Simulation summary

MnFeHfN3 [Pnma] (no spin) was studied in r²SCAN, where its average volume per atom equals 9.6 Å3/atom.
orthorhombic DyFe₄Si₂ [Pnnm] was studied in r²SCAN, where its average volume per atom equals 14.2 Å3/atom.
Fe2P [P-62m] was studied in r²SCAN, where its average volume per atom equals 10.9 Å3/atom. As measured, it has a volume of 11.46 Å³/atom (295 K, diffraction).
monoclinic NiAl₆ [P2/m] (no spin) was studied in r²SCAN, where its average volume per atom equals 15.6 Å3/atom.
MnRh3Sb4 [P2/m] was studied in r2SCAN+rVV10, where its average volume per atom equals 19.8 Å3/atom.
orthorhombic Ag₂HfVO₅ [Pbcn] was studied in r2SCAN+U, where its average volume per atom equals 16.3 Å3/atom.
orthorhombic Ta₄P [Cmcm] (no spin) was studied in r2SCAN+rVV10, where its average volume per atom equals 16.7 Å3/atom.
Within r²SCAN, orthorhombic Lu₂MoO₅ [Pnma] is found to have an average volume per atom of 13.0 Å3/atom.
Within r²SCAN, SrV3NSe4 [Pm] is found to have an average volume per atom of 20.9 Å3/atom.
orthorhombic KAl₂₃O₃₄ [Amm2] was studied in HSE06, where its average volume per atom equals 10.6 Å3/atom.
Within r²SCAN, MgMn4Ge3 [Pnma] is found to have an average volume per atom of 15.1 Å3/atom.
Within r²SCAN, rhombohedral Al₂Sb₃F₁₅ [R3] is found to have an average volume per atom of 14.8 Å3/atom.